crystal  symmetry  system  method  remark  top zone-centre optical mode [cm⁻¹]  observed
ZrSn2S4Se2  P3m1  -  PET-OMat-S+D3(BJ) (machine-learned potential)  without LO-TO splitting  346  -
PtTe  R-3m  [1-100] axis strained uniaxially by -1.2%  r2SCAN+D3(BJ)  without LO-TO splitting  180  PtTe (R-3m): highest zone-centre phonon 185.1 cm⁻¹ (film, Raman)
CrRuTaV  P4mm  -  DFT-HSE06  without LO-TO splitting  366  -
Pb4SnSSe4  R3m  -  PET-MAD-S 1.6 (machine-learned potential)  without LO-TO splitting  210  -